At the r2SCAN+rVV10 level, Tl2Ag2PaSe4 in C2/m shows a volume of 26.1 Å³/atom.
At the r²SCAN level, Au1 Ge1 Pd14 in #38 shows a volume of 15.1 Å³/atom.
Experimentally, Fe4 K14 O13 (P21/c) has a volume of 18.75 Å³/atom (diffraction). At the r2SCAN+U level, Fe4 K14 O13 in #14 shows a volume of 18.6 Å³/atom.
At the r2SCAN+U level, Ba4CaCu2Cr4F28 in C2 shows a volume of 13.8 Å³/atom.
At the r²SCAN level, V2CrMn in P4/mmm shows a volume of 12.7 Å³/atom.
Experiment gives S1 Ti2 (Pnnm) a volume of 14.72 Å³/atom (diffraction). At the r²SCAN level, S1 Ti2 in #62 shows a volume of 14.6 Å³/atom.
At the r2SCAN+U+rVV10 level, I6 Rb1 Tl2 V1 in #146 shows a volume of 42.7 Å³/atom.
At the r2SCAN+U level, F6 K1 Np1 Rb2 in #14 shows a volume of 21.0 Å³/atom.
At the r²SCAN level, Ni4 V1 Zn3 in #123 shows a volume of 11.6 Å³/atom.
According to r²SCAN, Mg2 Pd3 Y2 in #12 has a volume of 20.9 Å³/atom.
At the r²SCAN level, Mg1 S1 Sc2 in #166 shows a volume of 21.5 Å³/atom.
At the r²SCAN level, Ag1 Ga3 La1 in #107 shows a volume of 20.7 Å³/atom.
According to r²SCAN, Ge2 Pt1 Y3 in #62 has a volume of 23.5 Å³/atom.
In experiments on Gd2(C2O4)(HPO3)2·4H2O (P-1), the volume is 10.83 Å³/atom (296 K, diffraction). At the r²SCAN level, Gd2(C2O4)(HPO3)2·4H2O in #2 shows a volume of 10.7 Å³/atom.
According to r²SCAN, Au2 La8 Zn1 in #12 has a volume of 31.2 Å³/atom.
At the r²SCAN level, YMg2Au4Ga in R-3m shows a volume of 19.1 Å³/atom.
According to r2SCAN+rVV10, ordered BaTe0.5Se0.5 in #166 has a volume of 39.5 Å³/atom.
At the r2SCAN+rVV10 level, La1 Sb3 in #12 shows a volume of 29.9 Å³/atom.
At the r²SCAN level, MgRhCu4 in F-43m shows a volume of 12.9 Å³/atom.
At the r²SCAN level, Al6 Mg2 Rh1 in #164 shows a volume of 17.5 Å³/atom.
According to r2SCAN+rVV10, Ba2 Mg2 O1 Sb2 in #194 has a volume of 28.3 Å³/atom.
Measurements on Nd2Co7B3 (P6/mmm) find a volume of 12.12 Å³/atom (diffraction). According to r²SCAN, Nd2Co7B3 in P6/mmm has a volume of 12.0 Å³/atom.
According to r²SCAN, Al1 Au4 Sc2 Zn1 in #166 has a volume of 17.5 Å³/atom.
At the r2SCAN+rVV10 level, Au1 In5 Se8 in #111 shows a volume of 28.0 Å³/atom.
At the r²SCAN level, Pd2 Ti4 Zn1 in #166 shows a volume of 15.6 Å³/atom.
At the r²SCAN level, dititanium carbide in #60 shows a volume of 13.0 Å³/atom.
According to r2SCAN+rVV10, Ca2 Na3 Pa1 Se6 in #12 has a volume of 25.6 Å³/atom.
At the r²SCAN level, Ag1 La2 Pt3 Si4 in #115 shows a volume of 18.6 Å³/atom.
At the r2SCAN+U level, Al1 At1 Ni1 O6 in #102 shows a volume of 10.7 Å³/atom.
When ReCO4N3H6 (P-1) is measured, the volume is 10.30 Å³/atom (100 K, diffraction). At the r2SCAN+rVV10 level, ReCO4N3H6 in #2 shows a volume of 9.9 Å³/atom.
At the r²SCAN level, Ge1 Pt1 Sn2 Sr1 in #107 shows a volume of 24.2 Å³/atom.
According to r²SCAN, Ca2 Na1 O4 Rh1 in #65 has a volume of 12.2 Å³/atom.